Relaxed structures from a DFT study of Nb on Al's site in Y3Al5O12 (Ia-3d)

They can include metastable forms and reference structures, such as a clean host or a free molecule. Learned potentials proposed many of the starting structures, and made any amorphous part.

A periodic cell (Al19NbO48Y12, charge +2), relaxed in r2SCAN with forces of up to 0.13 eV/Å left:
80
Lattice="6.0052 6.0052 -6.0052 6.0052 6.0052 6.0052 6.0052 -6.0052 -6.0052" pbc="T T T"
O 11.625 0.602 -10.176
Al 10.479 -0.019 -8.938
O 13.228 2.391 -8.639
O 9.367 1.219 -8.39
Al 12.007 2.987 -7.505
O 8.387 3.389 -7.226
O 7.784 -0.373 -6.618
O 6.608 -4.169 -6.393
O 11.401 1.777 -6.381
O 12.615 4.209 -6.379
Al 8.994 -1.498 -6.012
Al 6.007 0 -6.006
Y 9 1.499 -6.018
Al 9.081 4.473 -6.027
Y 14.909 4.47 -6.023
O 6.617 1.772 -5.646
O 10.216 -0.372 -5.404
O 7.842 5.62 -5.405
O 13.783 6.367 -5.397
O 8.398 -2.632 -4.792
O 14.405 2.626 -4.794
O 9.629 3.361 -4.788
Y 6.023 -2.898 -4.47
Al 6.027 2.931 -4.476
Y 12 2.993 -4.51
O 6.379 -0.603 -4.212
O 12.372 0.61 -4.236
O 11.638 5.394 -4.23
O 8.632 1.214 -3.614
O 15.4 4.787 -3.625
O 9.38 7.221 -3.615
O 4.789 2.384 -3.362
O 7.225 3.623 -3.389
O 13.225 8.399 -3.381
Y 10.475 -0.015 -3.111
Al 3.004 -3.003 -3.005
Y 4.509 0.012 -2.994
Al 7.505 0.005 -2.989
Al 3.004 3.002 -3.005
Al 9.009 3.003 -3.004
Al 10.515 6.001 -3.019
Y 13.511 5.994 -3.015
Y 7.541 6.022 -2.899
O 4.793 -2.393 -2.628
O 10.793 2.382 -2.619
O 13.23 3.623 -2.647
O 8.639 -1.215 -2.393
O 2.619 1.219 -2.384
O 9.386 4.792 -2.395
O 6.38 0.612 -1.779
O 5.645 5.396 -1.774
O 11.64 6.608 -1.796
Y 6.018 3.012 -1.499
Al 11.992 3.075 -1.534
Y 11.996 8.903 -1.537
O 8.39 2.646 -1.22
O 3.613 3.38 -1.216
O 9.621 8.637 -1.216
O 4.235 -0.361 -0.612
O 10.175 0.387 -0.605
O 7.802 6.377 -0.605
O 11.402 4.233 -0.362
Al 6.007 0 -0.002
Y 3.11 1.536 0.014
Al 8.937 1.533 0.018
Y 9.019 4.508 0.011
Al 6.006 6.005 -0.002
Al 9.024 7.503 0.003
O 5.403 1.795 0.37
O 6.618 4.229 0.372
O 11.41 10.175 0.384
O 10.235 6.379 0.61
O 9.63 2.618 1.217
Al 6.012 3.018 1.495
O 8.652 4.787 2.382
O 4.792 3.614 2.631
Al 7.539 6.025 2.928
Al 3.005 3.003 3.001
O 6.393 5.404 4.166
Nb 6.006 6.005 6.003

A periodic cell (Al19NbO48Y12, atomic moments summing to 1.7 μB), relaxed in r2SCAN with forces of up to 0.28 eV/Å left:
80
Lattice="6.0052 6.0052 -6.0052 6.0052 6.0052 6.0052 6.0052 -6.0052 -6.0052" pbc="T T T"
O 11.625 0.715 -10.076
Al 10.49 0.001 -8.934
O 13.233 2.411 -8.639
O 9.35 1.217 -8.371
Al 12.009 2.998 -7.516
O 8.421 3.387 -7.212
O 7.785 -0.39 -6.616
O 6.773 -4.009 -6.389
O 11.409 1.779 -6.393
O 12.607 4.211 -6.376
Al 9.006 -1.503 -6.007
Al 6.007 0 -6.008
Y 8.992 1.492 -6.011
Al 9.089 4.483 -6.001
Y 14.976 4.486 -6.023
O 6.649 1.754 -5.634
O 10.219 -0.364 -5.41
O 13.773 6.372 -5.376
O 7.951 5.625 -5.301
O 8.434 -2.613 -4.769
O 14.409 2.629 -4.789
O 9.65 3.337 -4.789
Y 6.036 -2.963 -4.509
Al 5.993 2.919 -4.483
Y 12.014 2.995 -4.509
O 6.374 -0.602 -4.214
O 12.376 0.629 -4.244
O 11.621 5.401 -4.229
O 8.641 1.216 -3.603
O 15.399 4.797 -3.593
O 9.384 7.231 -3.597
O 7.21 3.599 -3.392
O 13.23 8.406 -3.372
O 4.791 2.352 -3.327
Y 10.491 -0.015 -3.068
Al 3.004 -3.003 -3.004
Y 4.509 -0.001 -2.992
Al 7.511 -0.002 -3.001
Al 3.004 3.003 -3.003
Al 9.009 3.003 -3.005
Al 10.507 6.008 -3.009
Y 13.506 6.007 -3.018
Y 7.526 6.027 -2.95
O 13.229 3.653 -2.677
O 4.789 -2.4 -2.638
O 10.808 2.408 -2.616
O 8.635 -1.224 -2.411
O 2.621 1.208 -2.411
O 9.375 4.791 -2.405
O 6.396 0.604 -1.78
O 5.646 5.378 -1.764
O 11.642 6.607 -1.795
Y 6.008 3.012 -1.495
Al 12.025 3.086 -1.525
Y 11.987 8.963 -1.503
O 8.368 2.668 -1.22
O 3.61 3.376 -1.217
O 9.584 8.622 -1.239
O 10.066 0.379 -0.71
O 4.247 -0.364 -0.633
O 7.8 6.37 -0.6
O 11.37 4.252 -0.374
Al 6.007 0.001 -0.001
Y 3.035 1.519 0.02
Al 8.931 1.524 -0.008
Y 9.026 4.511 0.003
Al 6.008 6.007 -0.002
Al 9.013 7.511 -0.002
O 5.409 1.795 0.367
O 6.61 4.228 0.387
O 11.241 10.009 0.381
O 10.234 6.397 0.605
O 9.601 2.619 1.203
Al 6.009 3.007 1.506
O 8.669 4.788 2.361
O 4.785 3.597 2.63
Al 7.531 6.006 2.925
Al 3.004 3.003 3.001
O 6.393 5.287 4.062
Nb 6.007 6.004 6.002

A periodic cell (Al19NbO48Y12, charge -2, atomic moments summing to 1.7 μB), relaxed in r2SCAN with forces of up to 0.12 eV/Å left:
80
Lattice="6.0052 6.0052 -6.0052 6.0052 6.0052 6.0052 6.0052 -6.0052 -6.0052" pbc="T T T"
O 11.604 0.686 -10.12
Al 10.496 0.004 -8.952
O 13.218 2.381 -8.657
O 9.359 1.219 -8.379
Al 12.021 3.003 -7.523
O 8.476 3.375 -7.217
O 7.792 -0.401 -6.612
O 6.694 -4.111 -6.413
O 11.408 1.785 -6.409
O 12.588 4.219 -6.386
Y 15.129 4.548 -6.081
Al 9.01 -1.516 -5.998
Al 6.02 0.01 -6.013
Al 12.005 0.014 -5.998
Y 9.009 1.491 -5.99
Al 9.067 4.49 -6.003
Al 12.021 5.998 -5.994
O 6.69 1.736 -5.624
O 10.225 -0.379 -5.432
O 7.9 5.6 -5.32
O 13.748 6.387 -5.324
O 8.389 -2.648 -4.8
O 14.429 2.643 -4.784
O 9.64 3.353 -4.788
Y 5.995 -3.033 -4.516
Y 12.028 3.002 -4.518
Al 6.045 2.836 -4.425
O 12.394 0.683 -4.271
O 6.382 -0.591 -4.211
O 11.61 5.401 -4.221
O 8.65 1.223 -3.59
O 9.362 7.212 -3.626
O 15.387 4.795 -3.538
O 7.232 3.573 -3.359
O 13.234 8.422 -3.364
O 4.823 2.309 -3.274
Al 2.995 -2.99 -2.993
Y 4.545 -0.005 -2.974
Al 7.538 -0.002 -3
Al 3.016 3.013 -3.013
Al 9.02 2.994 -2.992
Y 7.495 5.995 -3.035
Al 10.496 6.015 -3.003
Y 13.503 6.022 -3.005
Y 10.556 -0.073 -2.889
O 13.229 3.634 -2.655
O 4.802 -2.399 -2.645
O 10.802 2.469 -2.631
O 8.603 -1.259 -2.441
O 2.649 1.226 -2.435
O 9.368 4.8 -2.401
O 6.429 0.599 -1.762
O 5.652 5.379 -1.769
O 11.633 6.581 -1.788
Y 6.001 3.033 -1.463
Al 12.016 3.06 -1.516
Y 11.937 9.123 -1.458
O 9.571 8.601 -1.261
O 8.316 2.733 -1.185
O 3.607 3.362 -1.208
O 9.956 0.592 -0.778
O 4.239 -0.354 -0.628
O 7.803 6.378 -0.593
O 11.385 4.239 -0.356
Y 2.975 1.491 -0.013
Al 8.842 1.582 0.037
Y 9.04 4.544 -0.006
Al 9.013 7.535 -0.003
O 5.415 1.796 0.373
O 6.605 4.245 0.421
O 10.251 6.427 0.598
O 11.235 9.955 0.589
O 9.578 2.648 1.224
Al 6.004 3.007 1.529
O 8.74 4.821 2.308
O 4.746 3.565 2.594
Al 7.589 6.044 2.833
Al 2.993 2.991 2.989
O 6.599 5.227 3.947
Nb 5.852 5.851 5.847

A periodic cell (Al19NbO48Y12, charge -1, atomic moments summing to 2.4 μB), relaxed in r2SCAN with forces of up to 0.13 eV/Å left:
80
Lattice="6.0052 6.0052 -6.0052 6.0052 6.0052 6.0052 6.0052 -6.0052 -6.0052" pbc="T T T"
O 11.621 0.718 -10.079
Al 10.498 0.009 -8.944
O 13.233 2.404 -8.642
O 9.351 1.218 -8.373
Al 12.019 3.004 -7.519
O 8.446 3.385 -7.215
O 7.792 -0.397 -6.613
O 6.726 -4.072 -6.395
O 11.407 1.785 -6.406
O 12.608 4.217 -6.378
Al 9.01 -1.512 -6
Al 6.017 0.004 -6.007
Al 12.011 0.011 -6.004
Y 9.006 1.495 -6.002
Al 9.075 4.492 -5.998
Y 15.031 4.52 -6.038
Al 12.016 6.005 -5.996
O 6.676 1.747 -5.634
O 10.223 -0.371 -5.411
O 7.943 5.618 -5.287
O 13.758 6.379 -5.338
O 8.411 -2.635 -4.786
O 14.418 2.641 -4.786
O 9.646 3.345 -4.79
Y 6.014 -3.003 -4.505
Al 6.014 2.876 -4.459
Y 12.016 2.999 -4.517
O 12.385 0.669 -4.263
O 6.383 -0.593 -4.21
O 11.614 5.4 -4.222
O 8.649 1.221 -3.601
O 15.395 4.797 -3.566
O 9.377 7.226 -3.603
O 7.216 3.582 -3.38
O 13.232 8.412 -3.364
O 4.806 2.332 -3.301
Al 3.003 -2.997 -3.001
Y 4.535 -0.001 -2.978
Al 7.531 -0.002 -2.998
Y 10.527 -0.029 -2.986
Al 3.009 3.006 -3.006
Al 9.012 3.001 -2.999
Y 7.504 6.013 -3.006
Al 10.5 6.013 -3.003
Y 13.506 6.011 -3.008
O 13.228 3.639 -2.664
O 4.795 -2.398 -2.639
O 10.804 2.44 -2.624
O 8.631 -1.242 -2.43
O 2.628 1.21 -2.426
O 9.374 4.794 -2.401
O 6.422 0.602 -1.766
O 5.644 5.375 -1.76
O 11.64 6.6 -1.789
Y 6.005 3.027 -1.477
Al 12.021 3.067 -1.515
Y 11.982 9.029 -1.486
O 8.339 2.706 -1.203
O 3.607 3.368 -1.213
O 9.583 8.629 -1.245
O 9.967 0.473 -0.791
O 4.249 -0.362 -0.632
O 7.805 6.379 -0.596
O 11.382 4.246 -0.364
Y 3.005 1.501 0.006
Al 8.883 1.549 0.007
Y 9.035 4.529 -0.003
Al 9.016 7.529 -0.004
O 5.413 1.798 0.374
O 6.607 4.24 0.412
O 11.217 9.964 0.473
O 10.246 6.418 0.6
O 9.588 2.627 1.208
Al 6.005 3.01 1.523
O 8.713 4.805 2.331
O 4.764 3.577 2.623
Al 7.554 6.015 2.872
Al 2.998 2.997 2.996
O 6.479 5.216 3.956
Nb 5.926 5.922 5.922

A periodic cell (Al19NbO48Y12, charge +1, atomic moments summing to 0.9 μB), relaxed in r2SCAN with forces of up to 0.24 eV/Å left:
80
Lattice="6.0052 6.0052 -6.0052 6.0052 6.0052 6.0052 6.0052 -6.0052 -6.0052" pbc="T T T"
O 11.636 0.696 -10.094
Al 10.489 -0.003 -8.938
O 13.237 2.415 -8.631
O 9.354 1.217 -8.379
Al 12.006 2.996 -7.507
O 8.404 3.382 -7.222
O 7.785 -0.381 -6.616
O 6.689 -4.08 -6.378
O 11.404 1.78 -6.385
O 12.609 4.211 -6.373
Al 9 -1.499 -6.009
Al 6.006 0 -6.007
Y 8.992 1.497 -6.017
Al 9.081 4.474 -6.023
Y 14.941 4.468 -6.016
O 6.631 1.761 -5.64
O 10.217 -0.366 -5.403
O 7.862 5.612 -5.384
O 13.784 6.364 -5.395
O 8.416 -2.619 -4.778
O 14.411 2.63 -4.793
O 9.635 3.355 -4.79
Y 6.029 -2.93 -4.489
Al 6.006 2.928 -4.483
Y 12.006 2.993 -4.504
O 6.378 -0.598 -4.209
O 12.381 0.623 -4.247
O 11.632 5.4 -4.229
O 8.643 1.214 -3.608
O 15.403 4.794 -3.612
O 9.369 7.215 -3.619
O 7.215 3.61 -3.391
O 13.229 8.398 -3.381
O 4.788 2.369 -3.345
Y 10.499 -0.025 -3.097
Al 3.004 -3.003 -3.005
Y 4.502 0.008 -2.995
Al 7.511 0.005 -2.993
Al 3.004 3.003 -3.004
Al 9.01 3.003 -3.004
Al 10.506 6.002 -3.016
Y 13.511 5.997 -3.013
Y 7.523 6.03 -2.91
O 13.231 3.638 -2.662
O 4.791 -2.394 -2.629
O 10.803 2.394 -2.617
O 8.648 -1.209 -2.39
O 2.616 1.213 -2.396
O 9.375 4.791 -2.4
O 6.385 0.605 -1.779
O 5.639 5.384 -1.761
O 11.639 6.604 -1.799
Y 6.013 3.015 -1.501
Al 12.013 3.078 -1.526
Y 11.989 8.935 -1.526
O 8.383 2.648 -1.219
O 3.608 3.377 -1.215
O 9.601 8.626 -1.23
O 4.234 -0.359 -0.614
O 10.157 0.392 -0.625
O 7.801 6.373 -0.605
O 11.386 4.245 -0.369
Nb 0.002 0.001 -0.003
Al 6.006 0 -0.001
Y 3.077 1.538 0.007
Al 8.938 1.53 0.014
Y 9.027 4.507 0.008
Al 6.007 6.005 -0.001
Al 9.018 7.506 0
O 5.409 1.795 0.365
O 6.616 4.226 0.378
O 11.33 10.085 0.367
O 10.233 6.388 0.608
O 9.614 2.622 1.214
Al 6.012 3.01 1.499
O 8.664 4.788 2.369
O 4.78 3.592 2.621
Al 7.531 6.009 2.929
Al 3.004 3.003 3.001
O 6.384 5.309 4.085

A periodic cell (Al19NbO48Y12, charge +2), relaxed in r2SCAN with forces of up to 0.49 eV/Å left:
80
Lattice="6.0052 6.0052 -6.0052 6.0052 6.0052 6.0052 6.0052 -6.0052 -6.0052" pbc="T T T"
O 11.627 0.617 -10.22
Al 10.508 0 -9.009
Al 9.019 3.001 -8.995
O 13.224 2.405 -8.653
O 9.396 1.216 -8.389
Al 12.002 3.006 -7.515
O 8.413 3.379 -7.213
O 7.793 -0.357 -6.606
O 6.602 -4.211 -6.383
O 11.412 1.776 -6.389
O 12.612 4.215 -6.377
Al 9.017 -1.492 -6.004
Y 9.017 1.509 -6.003
Al 9.006 4.516 -6.001
Y 15.026 4.496 -6.009
Al 6.041 -0.011 -5.919
O 6.605 1.79 -5.635
O 10.227 -0.363 -5.393
O 7.793 5.651 -5.379
O 13.8 6.362 -5.407
O 8.408 -2.63 -4.794
O 14.418 2.626 -4.8
O 9.617 3.412 -4.758
Y 5.994 -3 -4.518
Y 12.066 2.911 -4.525
Al 5.996 2.998 -4.496
O 6.376 -0.626 -4.199
O 12.387 0.599 -4.224
O 11.7 5.361 -4.247
O 9.318 7.253 -3.652
O 8.637 1.195 -3.63
O 15.401 4.79 -3.623
O 4.787 2.389 -3.366
O 7.218 3.6 -3.359
O 13.225 8.38 -3.357
Al 8.972 -2.913 -2.993
Y 4.494 0 -3.004
Al 7.506 0.001 -3.004
Y 10.517 0 -3.003
Al 8.972 2.915 -3.013
Y 7.39 6.005 -3.004
Nb 10.501 6.003 -3.004
Y 13.646 6.005 -3.003
O 10.793 2.415 -2.653
O 4.788 -2.39 -2.64
O 13.225 3.631 -2.65
O 8.637 -1.194 -2.377
O 2.626 1.221 -2.405
O 9.318 4.757 -2.354
O 6.376 0.625 -1.808
O 5.622 5.388 -1.792
O 11.699 6.649 -1.762
Y 5.994 2.999 -1.491
Al 12.014 3.006 -1.514
Y 12.064 9.1 -1.481
O 8.408 2.63 -1.213
O 3.601 3.385 -1.228
O 9.615 8.599 -1.249
O 4.222 -0.352 -0.589
O 10.227 0.363 -0.614
O 7.793 6.36 -0.629
O 11.402 4.251 -0.412
Al 6.042 0.01 -0.087
Y 2.948 1.522 -0.092
Al 12 0.013 0.002
Al 9.018 1.493 -0.004
Al 5.995 5.992 -0.003
Al 9.006 7.494 -0.006
Y 8.956 4.484 0.091
O 5.397 1.754 0.41
O 6.602 4.21 0.376
O 11.413 10.234 0.383
O 10.227 6.357 0.587
O 9.607 2.62 1.226
Al 6.009 2.999 1.513
O 8.63 4.784 2.404
O 4.787 3.59 2.651
Al 7.507 6.005 3.002
Al 9.019 9.009 2.988
O 6.382 5.407 4.223

A periodic cell (Al19NbO48Y12, atomic moments summing to 1.6 μB), relaxed in r2SCAN with forces of up to 0.14 eV/Å left:
80
Lattice="6.0052 6.0052 -6.0052 6.0052 6.0052 6.0052 6.0052 -6.0052 -6.0052" pbc="T T T"
O 11.619 0.597 -10.239
Al 10.511 0 -9.009
O 13.185 2.422 -8.647
O 9.4 1.229 -8.412
Al 11.983 3.007 -7.515
O 8.415 3.369 -7.224
O 7.834 -0.361 -6.587
O 6.598 -4.22 -6.373
O 11.387 1.802 -6.367
O 12.645 4.207 -6.424
Al 9.036 -1.494 -6.002
Al 6.052 0.013 -5.965
Al 12.006 0.01 -5.999
Y 9.009 1.511 -5.996
Al 9.004 4.505 -6.009
Y 15.013 4.495 -6.016
O 6.64 1.798 -5.589
O 10.24 -0.36 -5.385
O 7.772 5.614 -5.418
O 13.84 6.366 -5.425
O 8.374 -2.584 -4.801
O 14.421 2.636 -4.788
O 9.604 3.411 -4.757
Y 6.007 -2.996 -4.51
Al 5.978 2.998 -4.497
Y 12.043 3.001 -4.509
O 11.84 5.305 -4.298
O 6.372 -0.606 -4.21
O 12.382 0.611 -4.211
O 9.178 7.298 -3.705
O 8.643 1.207 -3.61
O 15.406 4.776 -3.601
O 4.775 2.38 -3.363
O 7.179 3.583 -3.365
O 13.247 8.417 -3.395
Al 8.962 -2.963 -3.017
Y 4.5 0 -3.003
Al 7.507 0 -3.003
Y 10.515 0 -3.004
Al 3.009 2.995 -2.993
Al 8.962 2.963 -2.99
Y 7.437 6.006 -3.004
Nb 10.513 6.005 -3.004
Y 13.584 6.005 -3.004
O 4.774 -2.381 -2.643
O 10.786 2.416 -2.633
O 13.247 3.594 -2.612
O 8.643 -1.206 -2.397
O 2.631 1.208 -2.393
O 9.178 4.713 -2.301
O 6.372 0.606 -1.797
O 5.614 5.408 -1.774
O 11.839 6.705 -1.709
Y 6.007 2.995 -1.494
Al 12.014 3.001 -1.504
Y 12.044 9.008 -1.5
O 8.374 2.584 -1.206
O 3.627 3.363 -1.202
O 9.604 8.6 -1.249
O 4.227 -0.371 -0.589
O 10.24 0.36 -0.622
O 7.772 6.396 -0.59
O 11.415 4.25 -0.405
Al 6.052 -0.013 -0.042
Y 2.97 1.505 -0.001
Al 9.036 1.494 -0.005
Y 8.974 4.5 0
Al 9.004 7.505 0.002
Al 12.006 12 -0.009
O 5.409 1.755 0.404
O 6.598 4.22 0.367
O 11.387 10.208 0.359
O 10.233 6.377 0.587
O 9.632 2.642 1.2
Al 6.009 3.004 1.502
O 8.637 4.797 2.391
O 4.781 3.59 2.631
Al 9.014 3.01 2.991
Al 7.507 6.005 3.002
O 6.377 5.394 4.21

A periodic cell (Al19NbO48Y12, charge -2), relaxed in r2SCAN with forces of up to 0.17 eV/Å left:
80
Lattice="6.0052 6.0052 -6.0052 6.0052 6.0052 6.0052 6.0052 -6.0052 -6.0052" pbc="T T T"
O 11.623 0.592 -10.238
Al 10.508 0 -9.008
O 13.203 2.436 -8.632
O 9.397 1.23 -8.412
Al 11.988 3 -7.519
O 8.422 3.378 -7.23
O 7.816 -0.376 -6.569
O 12.666 4.21 -6.464
O 6.59 -4.224 -6.382
O 11.391 1.806 -6.37
Al 9.032 -1.489 -6.007
Al 12.009 0.018 -6.005
Y 8.989 1.509 -6.029
Al 9.02 4.504 -6.01
Y 14.993 4.498 -5.981
Al 6.044 0.016 -5.949
O 6.659 1.794 -5.55
O 10.237 -0.354 -5.401
O 7.778 5.599 -5.437
O 13.822 6.381 -5.444
O 8.355 -2.546 -4.797
O 14.428 2.627 -4.782
O 9.6 3.398 -4.76
Y 6.027 -3.03 -4.506
Al 5.983 3.005 -4.494
Y 12.03 3.046 -4.504
O 11.803 5.263 -4.379
O 6.37 -0.607 -4.2
O 12.386 0.6 -4.216
O 9.214 7.37 -3.75
O 8.645 1.198 -3.611
O 15.402 4.775 -3.6
O 4.778 2.396 -3.358
O 7.197 3.57 -3.38
O 13.243 8.437 -3.412
Al 8.969 -2.949 -3.021
Y 4.494 -0.001 -3.003
Al 7.508 0 -3.004
Y 10.522 0 -3.005
Al 3.006 3.003 -2.986
Al 8.97 2.951 -2.985
Y 7.538 6.006 -3.004
Nb 10.518 6.002 -3.011
Y 13.481 6.007 -3.003
O 4.778 -2.395 -2.649
O 10.782 2.374 -2.618
O 13.243 3.574 -2.595
O 8.647 -1.197 -2.396
O 2.632 1.212 -2.404
O 9.216 4.641 -2.252
O 6.37 0.608 -1.808
O 5.617 5.411 -1.774
O 11.796 6.743 -1.631
Y 6.027 3.03 -1.497
Al 11.997 3.004 -1.503
Y 12.029 8.96 -1.506
O 8.355 2.546 -1.209
O 3.622 3.369 -1.198
O 9.599 8.617 -1.244
O 4.231 -0.384 -0.633
O 10.238 0.353 -0.607
O 7.777 6.412 -0.571
O 11.417 4.243 -0.386
Al 6.046 -0.017 -0.06
Y 2.981 1.501 0.041
Al 9.032 1.489 0
Y 8.985 4.505 -0.041
Al 9.02 7.507 0.002
Al 12.009 11.993 -0.002
O 5.411 1.76 0.386
O 6.591 4.225 0.376
O 11.392 10.204 0.362
O 10.235 6.389 0.631
O 9.626 2.636 1.197
Al 5.992 3.001 1.501
O 8.637 4.793 2.403
O 4.776 3.631 2.616
Al 9.011 3.002 2.985
Al 7.507 6.005 3.002
O 6.381 5.405 4.214

A periodic cell (Al19NbO48Y12, charge -2, atomic moments summing to 1.6 μB), relaxed in r2SCAN with forces of up to 0.12 eV/Å left:
80
Lattice="6.0052 6.0052 -6.0052 6.0052 6.0052 6.0052 6.0052 -6.0052 -6.0052" pbc="T T T"
O 11.608 0.588 -10.245
Al 10.508 0 -9.008
O 13.18 2.442 -8.625
O 9.409 1.237 -8.416
Al 11.972 3.011 -7.511
O 8.426 3.379 -7.224
O 7.834 -0.378 -6.572
O 6.589 -4.22 -6.383
O 11.383 1.807 -6.366
O 12.656 4.21 -6.445
Al 9.043 -1.495 -6
Al 6.047 0.012 -5.979
Al 12.003 0.016 -5.994
Y 9 1.509 -6.006
Al 9.014 4.508 -6.003
Y 15.008 4.5 -6
O 6.644 1.792 -5.573
O 10.242 -0.36 -5.387
O 7.763 5.602 -5.441
O 13.846 6.385 -5.447
O 8.368 -2.56 -4.795
O 14.432 2.625 -4.785
O 9.602 3.409 -4.754
Y 6.015 -3.011 -4.507
Al 5.971 2.995 -4.502
Y 12.043 3.031 -4.498
O 11.889 5.281 -4.329
O 6.375 -0.598 -4.212
O 12.388 0.607 -4.21
O 9.145 7.326 -3.718
O 8.64 1.208 -3.609
O 15.413 4.768 -3.593
O 4.773 2.382 -3.365
O 7.178 3.565 -3.387
O 13.258 8.44 -3.408
Al 8.959 -2.969 -3.015
Y 4.498 0 -3.005
Al 7.508 0.001 -3.007
Y 10.518 0 -3.004
Al 3.011 2.99 -2.986
Al 8.961 2.971 -2.988
Y 7.473 6.01 -2.997
Nb 10.509 5.977 -3.039
Y 13.545 6.007 -2.996
O 4.769 -2.38 -2.642
O 10.776 2.405 -2.614
O 13.26 3.566 -2.595
O 8.641 -1.203 -2.402
O 2.634 1.206 -2.396
O 9.148 4.689 -2.272
O 6.376 0.601 -1.8
O 5.6 5.415 -1.765
O 11.85 6.72 -1.692
Y 6.017 3.012 -1.497
Al 12.004 3.012 -1.503
Y 12.031 8.968 -1.512
O 8.368 2.561 -1.212
O 3.627 3.365 -1.196
O 9.596 8.62 -1.245
O 4.24 -0.387 -0.6
O 10.247 0.361 -0.621
O 7.757 6.414 -0.564
O 11.418 4.247 -0.39
Al 6.06 -0.014 -0.04
Y 2.975 1.497 0.039
Al 9.048 1.497 -0.009
Y 8.975 4.509 -0.032
Al 9.013 7.506 -0.01
Al 12.007 11.994 -0.013
O 5.416 1.753 0.395
O 6.588 4.221 0.379
O 11.387 10.204 0.359
O 10.239 6.392 0.597
O 9.63 2.639 1.198
Al 6 2.994 1.504
O 8.637 4.798 2.397
O 4.77 3.6 2.612
Al 9.015 3.014 2.987
Al 7.508 6.005 3.004
O 6.382 5.399 4.21

A periodic cell (Al19NbO48Y12, charge -1, atomic moments summing to 0.9 μB), relaxed in r2SCAN with forces of up to 0.20 eV/Å left:
80
Lattice="6.0052 6.0052 -6.0052 6.0052 6.0052 6.0052 6.0052 -6.0052 -6.0052" pbc="T T T"
O 11.617 0.588 -10.25
Al 10.515 -0.003 -9.014
O 13.187 2.432 -8.639
O 9.408 1.229 -8.422
Al 11.98 3.007 -7.517
O 8.424 3.37 -7.232
O 7.84 -0.373 -6.579
O 6.595 -4.224 -6.385
O 11.387 1.806 -6.368
O 12.649 4.21 -6.438
Al 9.045 -1.499 -6.004
Al 6.055 0.007 -5.971
Al 12.008 0.014 -6
Y 9.007 1.508 -6.011
Al 9.013 4.503 -6.013
Y 15.01 4.492 -6.012
O 6.644 1.79 -5.585
O 10.245 -0.36 -5.391
O 7.769 5.601 -5.439
O 13.846 6.372 -5.443
O 8.375 -2.575 -4.801
O 14.43 2.63 -4.791
O 9.607 3.406 -4.763
Y 6.017 -3.012 -4.513
Al 5.975 2.992 -4.507
Y 12.038 3.03 -4.503
O 11.86 5.306 -4.316
O 6.377 -0.608 -4.214
O 12.387 0.61 -4.214
O 9.162 7.308 -3.718
O 8.644 1.203 -3.617
O 15.413 4.77 -3.601
O 4.777 2.378 -3.367
O 7.181 3.568 -3.383
O 13.256 8.428 -3.411
Al 8.964 -2.968 -3.021
Y 4.501 -0.003 -3.009
Al 7.511 -0.003 -3.009
Y 10.519 -0.002 -3.01
Al 3.013 2.99 -2.994
Al 8.964 2.963 -2.996
Y 7.466 6.003 -3.009
Nb 10.515 6.003 -3.008
Y 13.563 6.003 -3.009
O 4.776 -2.383 -2.65
O 10.781 2.401 -2.627
O 13.256 3.577 -2.608
O 8.645 -1.208 -2.4
O 2.635 1.204 -2.398
O 9.162 4.697 -2.3
O 6.376 0.603 -1.804
O 5.612 5.411 -1.774
O 11.861 6.699 -1.702
Y 6.016 3.005 -1.501
Al 12.011 3.003 -1.511
Y 12.038 8.973 -1.517
O 9.607 8.6 -1.254
O 8.375 2.569 -1.215
O 3.631 3.361 -1.203
O 4.236 -0.382 -0.606
O 10.245 0.354 -0.627
O 7.769 6.404 -0.579
O 11.418 4.244 -0.403
Al 6.056 -0.012 -0.046
Y 2.977 1.495 0.021
Al 9.045 1.492 -0.014
Y 8.982 4.507 -0.033
Al 9.013 7.502 -0.005
O 11.387 10.199 0.35
O 5.412 1.755 0.391
O 6.595 4.219 0.368
O 10.242 6.383 0.594
O 9.635 2.638 1.19
Al 6.005 2.997 1.498
O 8.64 4.795 2.386
O 4.776 3.6 2.615
Al 9.018 3.009 2.981
Al 7.511 6.003 2.996
O 6.382 5.389 4.201
Al 6.004 5.986 5.987
